DFT results

PBEsol gives Ba5Se4Te [I4/m] a bulk modulus B of 38 GPa. PBEsol predicts that RbBa2O6At [R-3] has a theoretical Eg (direct) of 1.786 eV. PET-OMat-S (machine-learned potential) gives CsYS2 [R-3m] a volume per atom of 29.4 Å³/atom. r2SCAN gives Mg3CdZn2O6 [P3m1] a theoretical band-gap energy of 0.88 eV. When unstrained ScVO4 (I41/amd) is measured, the optical gap is 3.49 eV (77 K, lowest band of the luminescence excitation spectrum). vdW-DF2 gives scheelite scandium orthovanadate (-1.5% biaxial strain in the (001) plane) a theoretical band-gap energy of 2.22 eV. PBEsol predicts that Cd3SSe2 [Cmc21] (remark: doubtful) has a mean nearest-neighbor separation of 2.560 Å, a lattice parameter a of 12.73 Å and a unit-cell parameter b of 7.345 Å. rVV10 predicts that zirconium trisulphide [P21/m] (-1.5% uniaxial strain along [010]) has a lowest q = 0 optical phonon frequency ν_opt (minus sign if imaginary) of 76.78 cm^-1. AM05 gives Hf6Mo3TlIn2 [Cmmm] (remark: doubtful: it includes the strain energy of another functional's geometry) a ΔHf of -0.18 eV per atom. mBEEF gives Mg2V4CN [P-3m1] a theoretical band-gap energy of 0.00 eV. optB88-vdW gives In3GaN3Sb [Pmm2] a DOS within ~0.2 eV of EF of 0.143 states/eV per atom. PBEsol predicts that molybdenum mononitride [P63/mmc] (+0.5% uniaxial strain along [0001]) (remark: without LO-TO splitting) has a top zone-centre optical mode of 605 cm^-1. In the lab, GaN (P63mc) shows a volume of 11.52 Å³/atom (diffraction). mBEEF gives zinc blende gallium(III) nitride [F-43m] a volume per atom of 11.4 Å³/atom. RS-DDH predicts that CdZnSi2SbP3 [P1] (at 4 GPa) has a theoretical band-gap energy of 1.42 eV. HSE06+D3(BJ) predicts that Po3TeCl4 [Cm] has a theoretical band-gap energy of 1.22 eV. PET-OMat-S (machine-learned potential) gives BaNi2Ge2 [Fmmm] a volume per atom of 20.6 Å³/atom. HSE06 predicts that CoAsS4 [C2/m] has a theoretical Eg (direct) of 1.146 eV. As measured, CaBeF4 (I41/amd) has a refractive index of 1.388 (at 589 nm, least principal value). PBEsol predicts that calcium tetrafluoroberyllate [I41/a] has a lowest q = 0 optical phonon frequency ν_opt (minus sign if imaginary) of 140.2 cm^-1, a mean electronic dielectric constant ε∞ of 2.254, a long-wavelength refractive index n∞ averaged over polarisation directions of 1.502 and an optical anisotropy Δn (ne − no) of 0.005. PBEsol gives Zr2TiAu [P4/mmm] a second-order elastic constant C13 of 119.8 GPa, a second-order elastic constant C33 of 151.6 GPa, a second-order elastic constant C44 of 76.88 GPa, an unscreened plasma energy averaged over polarisation directions of 3.396 eV, a basal-plane Drude plasma energy ħω_p of 3.769 eV and a bare c-axis plasma frequency ωp,c of 2.489 eV. r2SCAN predicts that Sc2HfSnC [P4/mmm] has a DOS within ~0.2 eV of EF of 0.503 states/eV per atom, an unscreened plasma energy averaged over polarisation directions of 3.686 eV, a basal-plane Drude plasma energy ħω_p of 3.606 eV, a bare c-axis plasma frequency ωp,c of 3.841 eV, a ρ0λ averaged over transport directions of 16.08 10⁻¹⁶ Ω m² and an ab-plane ρ × λ of 16.75 10⁻¹⁶ Ω m². PBEsol predicts that KGaGeSeS3 [P1] (remark: without LO-TO splitting) has a top zone-centre optical mode of 378 cm^-1. TM predicts that AgHfPO5 [C2/c] has a volume per atom of 12.9 Å³/atom. HSE06 predicts that Ag2HgGeS4 [I-42m] has an effective mass of electrons of 0.15 m₀. N12-SX gives AlB3SbAs3 [Pm] a theoretical Eg (direct) of 1.207 eV. r2SCAN gives Ru2Ni [P-62m] a DOS within ~0.2 eV of EF of 1.125 states/eV per atom, an unscreened plasma energy averaged over polarisation directions of 4.804 eV, a basal-plane Drude plasma energy ħω_p of 4.487 eV, a bare c-axis plasma frequency ωp,c of 5.383 eV, a ρ0λ averaged over transport directions of 6.967 10⁻¹⁶ Ω m² and an ab-plane ρ × λ of 8.074 10⁻¹⁶ Ω m².